Formula; Symmetry; System; Functional; Remark; Result; measured
Mg2ZrIn3(1 1 0) slab; Cmmm, no. 65; -; r2SCAN meta-GGA; -; work function 4.0 eV; -
TiV2O7; Pa-3; -; r2SCAN meta-GGA; -; "electronic permittivity 4.86; lowest optical vibration at Γ 67 cm⁻¹; highest vibration at Γ, with the longitudinal shift 1049 cm⁻¹; mean frequency of the polar vibrations 135 cm⁻¹"; -
chalcopyrite zinc silicon arsenide; I-42d, no. 122; -; r2SCAN meta-GGA; -; calculated least direct gap 1.42 eV; smallest direct gap 2.12 eV (chalcopyrite, 300 K, A transition, pseudodirect material)
ScAl2CON; R-3m, no. 166; -; r2SCAN meta-GGA; -; volume 11 Å³ per atom; -
inverse spinel FeGa2O4; Imma, no. 74; -; r2SCAN+U; without scattering by spins; "lattice thermal conductivity along a at 300 K by the Boltzmann equation in r2SCAN+U 21.11 W/(m K); lattice thermal conductivity along b at 300 K by the Boltzmann equation in r2SCAN+U 22.22 W/(m K); lattice thermal conductivity along c at 300 K by the Boltzmann equation in r2SCAN+U 21.17 W/(m K); lattice thermal conductivity in its best direction at 300 K by the Boltzmann equation in r2SCAN+U 22.22 W/(m K); mean lattice thermal conductivity with one isotope of each element at 300 K by the Boltzmann equation in r2SCAN+U 21.67 W/(m K)"; -
chlorogermane; Cmc21, no. 36; -; optB86b-vdW; -; magnetic moment 0.0 μB per atom; -
ordered Sc2Te0.5S2.5; C2/m, no. 12; -; Boltzmann equation in r2SCAN; without scattering by electrons; "ratio of the lattice thermal conductivity in r2SCAN at 300 K in the best direction to that in the worst 3.11; lattice thermal conductivity in r2SCAN at 300 K in the worst direction 2.19 W/(m K); mean lattice thermal conductivity at 300 K by the Boltzmann equation in r2SCAN 4.26 W/(m K)"; -
ZnIn2SiN4; I-42m, no. 121; -; r2SCAN meta-GGA; -; "density 6.18 g/cm³; energy above competing phases 66 meV/atom; cohesive energy 4.23 eV/atom"; -
lithium trititanate; P21/m, no. 11; -; r2SCAN+rVV10; -; formation energy -3.1 eV per atom; -
tetragonal LaVO4; I41/amd; -; r2SCAN meta-GGA; -; electronic permittivity by r2SCAN 3.94; -
MgZn4S5; P3m1; -; r2SCAN+rVV10; -; magnetic moment 0.0 μB per atom; -
BaLa2PdO5; P4/mbm, no. 127; -; r2SCAN meta-GGA; -; formation energy -2.9 eV per atom; -
Ac4GeSe3; I4/mmm, no. 139; -; r2SCAN, from the Fermi surface; -; mean plasma frequency 3.76 eV; -
layered lithium niobite; -; -; HSE06 hybrid DFT; -; volume 9 Å³ per atom; volume 9.66 Å³/atom (diffraction)
Tm3Sb; P42/n; -; r2SCAN meta-GGA; -; "shear modulus 34 GPa; Young's modulus 87 GPa"; -
tetratin triphosphide; R-3m, no. 166; -; the Boltzmann equation for a metal (r2SCAN, scaled by Ziman's formula, with PBEsol's spin-orbit correction); -; phonon-limited resistivity at 77 K by Ziman's formula in r2SCAN, with any correction for spin-orbit coupling 3.66 μΩ cm; -
ZrCoGa; P-62m, no. 189; -; r2SCAN, at 300 K with vibrations; -; volume at 300 K with vibrations by r2SCAN 15.64 Å³ per atom; -
WTeS; P-3m1; -; r2SCAN+rVV10; -; bulk modulus 46 GPa; -
Zr2ZnIn3; Cmmm, no. 65; -; linear response in PBEsol; -; electron-phonon coupling λ 0.27; -
In3VO6; R3, no. 146; -; r2SCAN+U; -; "shear modulus 57 GPa; Young's modulus 154 GPa"; -
Y2AlGe2Si; Pnma; (103) surface; r2SCAN meta-GGA; -; surface energy 1.0 J/m²; -
MnPt5; Cmmm, no. 65; -; r2SCAN, from the optical spectrum; -; plasma energy of the free electrons 5.43 eV; -
AgCuHgGeTe4; I-4, no. 82; -; r2SCAN+rVV10; without scattering by electrons; "lattice thermal conductivity along a at 300 K by the Boltzmann equation in r2SCAN 1.28 W/(m K); lattice thermal conductivity along b at 300 K by the Boltzmann equation in r2SCAN 1.28 W/(m K); lattice thermal conductivity along c at 300 K by the Boltzmann equation in r2SCAN 1.30 W/(m K); mean lattice thermal conductivity with one isotope of each element at 300 K by the Boltzmann equation in r2SCAN 1.30 W/(m K); lattice thermal conductivity in its best direction at 300 K by the Boltzmann equation in r2SCAN 1.30 W/(m K)"; -
ZnMn2O4; I41/amd; -; HSE06 hybrid DFT; -; calculated least direct gap 3.11 eV; band gap 1.7 eV (spinel, p-type)